formula; symmetry; case; functional; calculated band gap Eg [eV]; expt.
Sr₂CaPbTe₄; P2/m, monoclinic; uniaxial strain ∥ [001]: +0.5%; PBEsol; 1.92; -
Cu₂In₂Sb; P3̄m1, trigonal; -; r2SCAN+rVV10; 0.00; -
Rh₂Al₃; I4/mmm, tetragonal; -; PBEsol+DMFT; 0.00; -
Cs₃RbLi₂P₂; Pm, monoclinic; uniaxial strain ∥ [100]: +1.5%; HSE06; 1.59; -
BaSrMg₂Ge₂; P4mm, tetragonal; -; HSE06; 0.00; -
AgZnIn; F4̄3m, cubic; -; HSE06; 0.00; -
NbCoMo₄; Cmm2, orthorhombic; -; rVV10; 0.00; -
Gd₂BiO₂; I4/mmm, tetragonal; under biaxial strain of -1% in the (001) plane; PBEsol+SOC; 0.00; -
Mg3BN3; P4/mmm; at 16 GPa; LDA; 0.25; -
W2Ta; Cmcm; -; HISS; 0.00; -
Ba₂GaTaO₆; Fm3̄m, cubic; -; HSE06; 5.52; -
V2Rh3; Immm; -; r2SCAN; 0.00; -
In₃GaTe₂SeS; Cm, monoclinic; -; optB86b-vdW; 0.44; -
ScGaAl₂N₄; P3m1, trigonal; P = 3 GPa; TASK; 3.88; -
LiMgTlO₃; Imm2, orthorhombic; -; LDA (VWN); 0.84; -
Li2BaSrSb2; P-3m1; on the lattice of Li2BaCaSb2; HSEsol+SOC; 0.56; -
HfTaNbC₃; Imm2, orthorhombic; -; PBEsol+DMFT; 0.00; -
V₃Mo; C2/m, monoclinic; -; HSE06; 0.00; -
PdNiAuSn; I-4m2; -; revTPSS; 0.00; -
PdNi₂InSb; P3m1, trigonal; P = 5 GPa; AM05; 0.00; -
B1 indium nitride; -; -; HISS; 2.02; InN (wurtzite, P63mc): band gap = 0.7 eV (298 K, approximate)
ruthenium diboride; Pmmn, orthorhombic; +1% (010) biaxial strain, out-of-plane dimension fixed; HSE12; 0.00; unstrained RuB2 (orthorhombic layered, puckered boron honeycomb, Pmmn): band gap = 0 eV (metallic, no gap)
Sn₃Pt₂S₈Se₂; P3m1, trigonal; uniaxially strained by -1.5% along [112̄0], zero transverse strain; HSE06+D3(BJ); 0.92; -
HgZn₃STe₃; P3m1, trigonal; under biaxial strain of +2.4% in the (101̄0) plane; PBEsol+U; 0.00; -